Simulation summary

- trigonal AlSiSb (space group P3m1, No. 156), biaxially strained by +3% in the (11-20) plane: SCAN (remark: doubtful: the gap is so narrow that the bands may be crossed or inverted) calculated min. direct gap 0.053 eV
- tetragonal LaAgBiF (space group P4/nmm, No. 129): HSE calculated min. direct gap 0.370 eV
- rhombohedral MgIn2SiSe6 (space group R-3, No. 148): HSE calculated min. direct gap 0.973 eV
- AgVF6 (space group R-3): r²SCAN calculated min. direct gap 1.124 eV
- monoclinic Sn3Si2GeN8 (space group Cm, No. 8), at p = 10 GPa: HSE calculated min. direct gap 2.698 eV, harmonic average of the effective mass of holes over crystal directions 0.685 mₑ
- tetragonal MgSn3O4 (space group P4mm, No. 99): N12 calculated min. direct gap 1.299 eV
- monoclinic AuCl3 (space group P21/c, No. 14), at p = 8 GPa: B3LYP calculated min. direct gap 2.645 eV
- C4H8N2O4 (space group C2/m): GLLB-SC calculated min. direct gap 5.270 eV
- monoclinic Ga2ScAl3N4P2 (space group Cm, No. 8), biaxially strained by +2% in the (001) plane: r2SCAN+rVV10 calculated min. direct gap 0.310 eV
- triclinic Cu2InAlS2Se2 (space group P1, No. 1), at p = 3 GPa: GGA-PBEsol calculated min. direct gap 0.667 eV
- tetragonal SeO3 (space group P-421c, No. 114): evGW0@r2SCAN calculated min. direct gap 5.940 eV
- monoclinic NaTaI6 (space group C2/m, No. 12), biaxially strained by -2% in the (010) plane: GLLB-SC calculated min. direct gap 1.861 eV
- orthorhombic SiCl2F3Br (space group Cmce, No. 64), at p = 0.5 GPa: rVV10 calculated min. direct gap 2.117 eV
- monoclinic AsOF (space group Cc, No. 9), biaxially strained by +2% in the (100) plane: PBEsol+D3 calculated min. direct gap 4.255 eV
- tetragonal La2Sb2O4I3Br (space group I4mm, No. 107): DSH calculated min. direct gap 2.949 eV
- Ta2O5 (space group C2/m), +0.8% uniaxial strain along [001]: DD-r2SCANH calculated min. direct gap 6.148 eV [experimental value: unstrained Ta2O5 (Amm2): band gap = 4.0 eV (powder, diffuse reflectance)]
- monoclinic Ba2CaB2Se6 (space group C2/m, No. 12): HSE calculated min. direct gap 2.640 eV, harmonic average of the effective mass of holes over crystal directions 0.563 mₑ
- triclinic C6Al2Cl10N2Te4 (space group P-1, No. 2): r2SCAN+D3(BJ) calculated min. direct gap 0.717 eV
- orthorhombic Cs4Mg2Cd2BiSb3 (space group Fmm2, No. 42), at p = 1.5 GPa: TASK calculated min. direct gap 1.234 eV
- chalcopyrite CdSiP2, uniaxial [110] strain of -1.6%: r2SCAN0+SOC calculated min. direct gap 2.870 eV [experimental value: unstrained CdSiP2 (I-42d): smallest direct gap = 2.65 eV (298 K)]
- TiGeSi2O8 (space group Pm): LAK calculated min. direct gap 1.986 eV
- rhombohedral As4S3 (space group R-3m, No. 166): TASK calculated min. direct gap 0.332 eV
- monoclinic BaSrTl4Se4 (space group P2/m, No. 10), lattice fixed to that of BaSrTl4S4: r2SCAN+rVV10 calculated min. direct gap 1.602 eV
- C5H7N11O6 (space group P-1), at 2 GPa: HSE06+D3(BJ) calculated min. direct gap 3.062 eV
- monoclinic C7H5Bi (space group Pc, No. 7): optB88-vdW calculated min. direct gap 1.418 eV
- monoclinic UCu2P2O10 (space group C2/m, No. 12), biaxially strained by +2% in the (010) plane: HSE calculated min. direct gap 3.879 eV, largest atomic spin magnetic moment 0.788 μB
- cubic CrAl (space group Fd-3m, No. 227): GW (G0W0@HSE06) calculated min. direct gap 1.466 eV
- Y2Sc3GaN6 (space group P4mm), at 5 GPa: HSE12 calculated min. direct gap 1.539 eV
- BiAs3Se6 (space group P21/m), +0.75% biaxial strain in the (001) plane: evGW0@r2SCAN calculated min. direct gap 1.166 eV
- tetragonal InAlSe2 (space group I-42d, No. 122), at p = 0.5 GPa: PBEsol0 calculated min. direct gap 2.834 eV
- orthorhombic RaAg2SiSe4 (space group I222, No. 23): HSE calculated min. direct gap 1.951 eV, harmonic average of the effective mass of holes over crystal directions 0.393 mₑ
- monoclinic BaSr2ZnTe4 (space group P2/m, No. 10): B1WC calculated min. direct gap 1.252 eV